Computed values

Calculations on ReCoOs2 intermetallic (space group Cmcm) with DFT (r2SCAN) yield a volume of 13 Å3/atom.

With DFT (r2SCAN), we obtain for KTa6Si6N15 (space group P-62m) a volume of 12 Å3/atom.

Calculations on Hg2Ta2O7 pyrochlore with r²SCANh yield a volume of 13 Å3/atom.

Calculations on InAsS4 (space group I-4) with r²SCAN+rVV10 yield a volume of 25 Å3/atom.

With r²SCAN+U, we obtain for Ni16CoSi7O32 (space group P-43m) a volume of 9 Å3/atom.

With DFT (r2SCAN), we obtain for Ni2Rh3 intermetallic (space group P21/m) a volume of 13 Å3/atom.

With r²SCAN+U, we obtain for Ba2LaFe3O8 (barium lanthanum iron oxide) (space group P4/mmm) a volume of 14 Å3/atom.

Calculations on CaYNiGa3 intermetallic (space group I-4m2) with DFT (r2SCAN) yield a volume of 20 Å3/atom.

With DFT (r2SCAN), we obtain for Ti2Mo4ZnGeC4 (space group P-6m2) a volume of 12 Å3/atom.

Calculations on Pr2GaIrO6 (space group P21/c) with DFT (r2SCAN) yield a volume of 12 Å3/atom.

As measured, HgTe (F-43m) has a volume of 33.85 Å³/atom (diffraction). With DFT (r2SCAN), we obtain for mercury(II) telluride (space group Pmma) a volume of 36 Å3/atom.

With DFT (r2SCAN), we obtain for Ru4ZnSi3 (ruthenium zinc silicide) (space group Im-3m) a volume of 13 Å3/atom.

With DFT (r2SCAN), we obtain for Ti25Mo5N29 (titanium molybdenum nitride) (space group P4/m) a volume of 10 Å3/atom.

With hybrid DFT (HSE06), we obtain for Mn3MoN4 (manganese molybdenum nitride) (space group Pmn21) a volume of 13 Å3/atom.

Calculations on Ru3Ga2Al2 intermetallic (space group I4/mmm) with DFT (r2SCAN) yield a volume of 14 Å3/atom.

With DFT (r2SCAN), we obtain for NiHf7Ge16O48 (space group P2) a volume of 14 Å3/atom.

With r²SCAN+rVV10, we obtain for Tl2Ho5In(AsO4)8 (space group Pmm2) a volume of 13 Å3/atom.

With DFT (r2SCAN), we obtain for Th5Be4Ga2Ge2Si3 (space group P3m1) a volume of 20 Å3/atom.

With DFT (r2SCAN), we obtain for Sc4TaC3SBr (space group R3m) a volume of 15 Å3/atom.

With DFT (r2SCAN), we obtain for TiZnGe (titanium zinc germanide) (space group I4/mmm) a volume of 15 Å3/atom.

Calculations on TlCd2O2(BO3) (space group P2/m) with DFT (r2SCAN) yield a volume of 13 Å3/atom.

With DFT (r2SCAN), we obtain for Ba2IrPtSi2 (space group Cmc21) a volume of 27 Å3/atom.

Calculations on MgPt7 intermetallic (space group Fm-3m) with DFT (r2SCAN) yield a volume of 15 Å3/atom.

With DFT (r2SCAN), we obtain for RhTaO4 (rhodium tantalum oxide) (space group P-421m) a volume of 11 Å3/atom.